First-principles data

1. GaAlS3 (Imma): DFT-PBEsol electronic density of states near the Fermi level (within about 0.2 eV) 0.119 states/eV per atom
2. Ni5AuZn6 (Pmmm): DFT-PBEsol first-shell Zn bond distance (max.) 2.881 Å
3. Fe3Cu5 (Pmm2): PW91 magnetic moment 1.0 μB per atom
4. hexagonal Co2Ge, under 8 GPa: DFT-PBE calculated energy band gap 0.0 eV; vs measured: Co2Ge (hexagonal, P63/mmc) at ambient pressure: band gap 0 eV (metallic, no gap)
5. InSb (P4/nmm): PBE+D3(BJ) volume 28 A^3/atom; vs measured: InSb (F-43m): volume 34.12 Å³/atom (diffraction)
6. ScGa3B3 (R3m): DFT (LDA) (remark: doubtful: it includes the strain energy of another functional's geometry) E_f 0.3 eV atom⁻¹
7. γ-InSe (R3m): PBEsol+D3(BJ) bulk modulus 35 GPa; vs measured: bulk modulus 24 GPa (3-layer polytype, single crystal, single-crystal X-ray diffraction under pressure)
8. Ga3PAsSb (P3m1): DFT (LDA) E_f -0.2 eV atom⁻¹
9. cubic InN: DFT-HSE06 calculated minimum vertical band gap 0.524 eV; vs measured: band gap 0.61 eV (zincblende, direct)
10. 4H-ZnS (P63mc), started as P63mc (form 2): TPSS (remark: doubtful: it includes the strain energy of another functional's geometry) ΔE relative to P63mc (form 1) 0.05 meV/atom
11. Sr2B2CrO7 (P-42_1m): PBE+U E_f -2.9 eV atom⁻¹
12. Mg2SnGeN4 (Pc), (100) biaxial strain, ε = -0.75%: DFT-PBE hole eff. mass (directional harmonic avg.) 0.592 m_0, E_strained − E_unstrained 1.396 meV/atom, half-trace of the in-plane stress tensor (compression negative) -2.152 GPa